Simulation summary

[r²SCAN] ZnWO4 (space group P2/c): BTE-calculated LTC along the a axis at 300 K using r2SCAN = 4.16 W m-1 K-1, lattice thermal conductivity along the b axis at 300 K (BTE, r2SCAN) = 2.59 W m-1 K-1, c-axis lattice thermal conductivity at 300 K from the Boltzmann transport equation with r2SCAN = 6.36 W m-1 K-1, r2SCAN BTE mean free path Λ50 at 50% thermal conductivity accumulation at 300 K = 12.0 nm, isotope-pure κph at T = 300 K, averaged over directions (BTE, r2SCAN) = 4.40 W m-1 K-1, r2SCAN BTE 4ph share of heat-carrying phonon scattering at T = 300 K = 8.2 %; vs experimental value: thermal conductivity 4.76 W/(m K) (along a, 300 K, steady-state longitudinal heat flow), thermal conductivity 4.54 W/(m K) (along c, 300 K, steady-state longitudinal heat flow)
[r²SCAN] La3 O10 Re2 (space group C2/m): atomic volume = 13.3 A^3/atom; vs experimental value: volume 13.31 Å³/atom (diffraction)
[r²SCAN] Li2MnSiS4 (space group I-4): highest longitudinal piezoelectric charge constant = 4.3 pC/N, maximum longitudinal piezoelectric stress coefficient = 0.21 C/m2, highest e31,f of a substrate-clamped film = 0.23 C/m2, hydrostatic charge constant (dh) = 0.0 pC/N, largest shear component of the piezoelectric tensor dij = 11.1 pC/N
[r2SCAN+rVV10] Bi2 Ge2 Se5 (space group P-3m1): bulk modulus B0 = 40 GPa
[r²SCAN] Cu2 Mn1 S4 Si1 (space group I-4), (100) facet: specific surface energy = 0.77 J/m²
[r²SCAN] perovskite LaPdO3: theoretical density = 7.49 g/cc, energy relative to the most stable decomposition products = 41 meV atom⁻¹, cohesive energy Ec = 5.46 eV per atom, electronic DOS g(EF) = 0.33 per eV per atom
[r²SCAN] B2 Ca1 O6 Ti1 (space group R-3), temperature: 300: c-axis lattice thermal conductivity at 300 K from the Boltzmann transport equation with r2SCAN = 6.38 W m-1 K-1
[r2SCAN+rVV10] Sr3CeS7 (space group Imm2): theoretical density = 3.79 g/cc, energy relative to the most stable decomposition products = 3 meV atom⁻¹, cohesive energy Ec = 4.81 eV per atom